We ran r2SCAN+D3(BJ) on a two-dimensional crystal of monoclinic Sn$_2$SSe$_3$ (Cm) (2 layers) (remark: doubtful) and found that its electron affinity is 5.17 eV.
We ran rigid-ion Morse (force field) on rhombohedral SnZnMgSiO$_6$ (R3) and found that its elastic Debye temperature is 544.2 K.
When a (11$\bar{2}$0) slab of rhombohedral Cd$_4$CsP$_3$ (R$\bar{3}$m) (10.9 Å film) is calculated with PBE+D3(BJ) (remark: doubtful: it includes the strain energy of another functional's geometry), the surface energy is 0.65 J/m².
When orthorhombic thallium iodide (Cmcm) is calculated with DFT-PBE, the calculated band gap is 2.04 eV. Experiment gives it a band gap of 2.87 eV (single crystal, 2 K, polarised reflectance).
We ran EAM (force field) on Ru$_{\mathrm{i}}^{0}$ in face-centered cubic ruthenium (36-atom cell, from the pure elements) and found that its defect formation energy is 3.77 eV.
We ran MACE-MPA-0 (machine-learned potential) on triclinic ZnMg$_3$Si$_4$N$_8$ (P1) and found that its volume is 10.8 Å³ per atom.
We ran MACE-MPA-0 (machine-learned potential) on a (111) slab of nickel (4.1 Å film) and found that its surface energy is 1.88 J/m². In experiments on Ni (fcc, Fm-3m), the mean surface energy is 1.8 J/m².
We ran PBE0 on N$_{\mathrm{O}}$ (site 5 of 6) in monoclinic SnSiO$_4$ (P2) (8.33% N) (remark: doubtful) and found that its calculated widest gap near the Fermi level is 3.194 eV.
We ran DFT (LDA) on a sheet of MoTe2 (P21/m) (1 layer) and found that its density of states within about 0.2 eV of the Fermi level is 0.264 states/eV per atom.
We ran DFT (r2SCAN) on Au$_{\mathrm{Ag}}$ in silver (1 in 27) (remark: doubtful: the k-mesh, or the interpolation on it, may be too coarse) and found that its density of states within about 0.4 eV of the Fermi level is 0.292 states/eV per atom.
When Mg5S3Se2 (Cm) is calculated with PET-MAD-S 1.6 (machine-learned potential), the volume is 24.1 Å³ per atom.
We ran DFT (r2SCAN) on a neutral O vacancy (site 2 of 4) in YScSi2O7 (C2) (33-atom cell, from the pure elements) and found that its defect formation energy is 6.45 eV.
We ran DFT-PBEsol on the (100) surface of BiSi2NbO8 (I-4m2) (10.2 Å film) and found that its electron affinity is 4.74 eV.
We ran DFT-PBEsol on tetragonal TeMoO$_6$ (P4mm) and found that its density is 4.854 g/cm³, its mean distance to the nearest neighbour is 1.850 Å, its lattice constant a is 5.331 Å, its lattice constant c is 3.847 Å and its mean distance from Te to its 6 nearest neighbours is 1.907 Å.
When orthorhombic platinum silicide (Pnma) is calculated with DFT-PBE, the lattice constant a is 5.655 Å, the lattice constant b is 3.629 Å, the lattice constant c is 5.992 Å, the density is 12.06 g/cm³, the mean distance to the nearest neighbour is 2.438 Å and the shortest distance between two atoms is 2.438 Å. In the lab, it shows a = 5.595, b = 3.603, c = 5.932 Å (diffraction, on the paper's own axes) and a density of 12.4 g/cm³ (MnP type).
When V$_{\mathrm{Ge}}^{0}$ in orthorhombic SnGeO$_4$ (Cmmm) (24-atom cell, from the pure elements) is calculated with DFT-PBEsol, the defect formation energy is 11.65 eV.